Computed values

YScInAl (F-43m, no. 216) was studied in DFT-r2SCAN, where its unit-cell parameter a equals 7.156 Å, its calculated density equals 4.997 g cm⁻³, its average distance from each atom to its closest neighbor equals 3.099 Å and its closest atom–atom distance equals 3.099 Å.
GaAlBP3 (P3m1) was studied in DFT-HSE06, where its unit-cell parameter a equals 3.644 Å and its lattice parameter c equals 9.101 Å.
Within r2SCAN+D3(BJ), the point defect Zn_In in InAlSe3 (Cc, no. 9) (sublattice concentration 1/6) is found to have a unit-cell parameter a of 3.899 Å, a unit-cell parameter b of 19.93 Å, a lattice parameter c of 6.428 Å, an average distance from the dopant site to its 6 nearest neighbors of 2.667 Å and a relative change in mean atomic volume of -2.483 %.
Na2BiSbO4 (C2, no. 5) was studied in DFT-r2SCAN, where its unit-cell parameter a equals 7.498 Å, its unit-cell parameter b equals 7.382 Å and its lattice parameter c equals 5.722 Å.
Within DFT-PBEsol, Ga6AlSb7 (Cm, no. 8) is found to have a unit-cell parameter a of 7.500 Å, a unit-cell parameter b of 4.330 Å and a lattice parameter c of 24.81 Å.
UBi2 (P4/nmm, no. 129) was studied in DFT-PBEsol (remark: not the ground state), where its unit-cell parameter a equals 4.411 Å, its lattice parameter c equals 8.791 Å, its calculated density equals 12.74 g cm⁻³, its average distance from each atom to its closest neighbor equals 3.159 Å and its closest atom–atom distance equals 3.119 Å. When UBi2 (P4/nmm) is measured, a = 4.445, c = 8.908 Å (X-ray powder diffraction) and the density is 12.38 g/cm³ (tetragonal).
Within DFT-r2SCAN, the point defect Cu_Ru in orthorhombic RuB2 (sublattice concentration 1/8) is found to have a unit-cell parameter a of 2.863 Å, a unit-cell parameter b of 4.634 Å, a lattice parameter c of 4.033 Å, an average distance from the dopant site to its 8 nearest neighbors of 2.181 Å and a relative change in mean atomic volume of -0.661 %.
FeCo7Pt8 (C2/m, no. 12) was studied in DFT-r2SCAN, where its unit-cell parameter a equals 8.370 Å, its unit-cell parameter b equals 3.806 Å and its lattice parameter c equals 13.58 Å.
Within DFT-r2SCAN, Sc4GaAlN2 (P-6m2, no. 187) is found to have a unit-cell parameter a of 3.214 Å, a lattice parameter c of 14.25 Å, a calculated density of 3.968 g cm⁻³, an average distance from each atom to its closest neighbor of 2.414 Å and a closest atom–atom distance of 2.224 Å.
The point defect Ni_Ge in alpha-cristobalite GeO2 (sublattice concentration 1/8) was studied in DFT-HSE06, where its unit-cell parameter a equals 5.114 Å, its lattice parameter c equals 7.176 Å, its average distance from the dopant site to its 4 nearest neighbors equals 1.773 Å and its relative change in mean atomic volume equals 0.200 %.
Within DFT-PBEsol, In5N2PAs2 (Cm) is found to have a unit-cell parameter a of 6.818 Å, a unit-cell parameter b of 3.936 Å and a lattice parameter c of 16.60 Å.
Within DFT-HSE06, KHSeO3 (P-1, no. 2) is found to have a unit-cell parameter a of 5.157 Å, a unit-cell parameter b of 5.772 Å and a lattice parameter c of 6.768 Å.
Within DFT-r2SCAN, the point defect Si_Ga in AgCu2GaS4 (I-42m, no. 121) (sublattice concentration 1/4) is found to have a unit-cell parameter a of 5.450 Å, a lattice parameter c of 10.30 Å, an average distance from the dopant site to its 4 nearest neighbors of 2.153 Å and a relative change in mean atomic volume of -0.606 %.
The point defect Cd_Al (8-fold site) in MnFe4Al3 (P4/mmm, no. 123) (sublattice concentration 1/12) was studied in DFT-PBEsol, where its unit-cell parameter a equals 2.750 Å, its lattice parameter c equals 12.36 Å, its average distance from the dopant site to its 8 nearest neighbors equals 2.653 Å and its relative change in mean atomic volume equals 4.348 %.
IrRhNi2Al4 (R-3m) was studied in DFT-r2SCAN, where its unit-cell parameter a equals 4.156 Å, its lattice parameter c equals 20.36 Å, its calculated density equals 8.513 g cm⁻³, its average distance from each atom to its closest neighbor equals 2.541 Å and its closest atom–atom distance equals 2.537 Å.
The point defect Ge_Fe in cubic BaFeO3 (sublattice concentration 1/7) was studied in DFT-r2SCAN, where its unit-cell parameter a equals 3.957 Å, its average distance from the dopant site to its 6 nearest neighbors equals 1.958 Å and its relative change in mean atomic volume equals 1.368 %.
Within DFT-r2SCAN, the point defect N_S (next to 4 Zn) in CdZn3S3Se (Amm2, no. 38) (sublattice concentration 1/12) is found to have a unit-cell parameter a of 3.826 Å, a unit-cell parameter b of 7.890 Å, a lattice parameter c of 11.12 Å, an average distance from the dopant site to its 4 nearest neighbors of 1.976 Å and a relative change in mean atomic volume of -3.408 %.
Hf2Ta3Mo3C8 (P1, no. 1) was studied in DFT-r2SCAN, where its unit-cell parameter a equals 3.143 Å, its unit-cell parameter b equals 7.120 Å and its lattice parameter c equals 8.355 Å.
Ag2TeI4 (I4/m, no. 87) was studied in DFT-r2SCAN, where its unit-cell parameter a equals 8.201 Å, its lattice parameter c equals 7.759 Å, its calculated density equals 5.415 g cm⁻³, its average distance from each atom to its closest neighbor equals 2.886 Å and its closest atom–atom distance equals 2.868 Å.
Within r2SCAN+D3(BJ), MoReS2Te2 (Cm) is found to have a unit-cell parameter a of 27.30 Å, a unit-cell parameter b of 3.264 Å, a lattice parameter c of 5.909 Å, a calculated density of 7.739 g cm⁻³, an average distance from each atom to its closest neighbor of 2.491 Å and a conventional unit-cell parameter β of 101.4 deg.
The point defect Ru_Fe in Mn3FeAl4 (P4/mmm, no. 123) (sublattice concentration 1/4) was studied in DFT-PBEsol, where its unit-cell parameter a equals 2.846 Å, its lattice parameter c equals 12.19 Å, its average distance from the dopant site to its 8 nearest neighbors equals 2.485 Å and its relative change in mean atomic volume equals 1.034 %.
Within DFT-r2SCAN, WPbO4 (P213, no. 198) is found to have a unit-cell parameter a of 7.382 Å.
Within DFT-r2SCAN, Hf2Se3 (C2/c, no. 15) is found to have a unit-cell parameter a of 6.514 Å, a unit-cell parameter b of 11.28 Å, a lattice parameter c of 6.465 Å, a calculated density of 8.815 g cm⁻³, an average distance from each atom to its closest neighbor of 2.644 Å and a conventional unit-cell parameter β of 109.6 deg.
Within DFT-r2SCAN, the point defect Si_Al (site 1 of 3) in FeAl6 (Cmcm, no. 63) (sublattice concentration 1/24) is found to have a unit-cell parameter a of 7.332 Å, a unit-cell parameter b of 6.450 Å, a lattice parameter c of 8.605 Å, an average distance from the dopant site to its 11 nearest neighbors of 2.680 Å and a relative change in mean atomic volume of -0.891 %.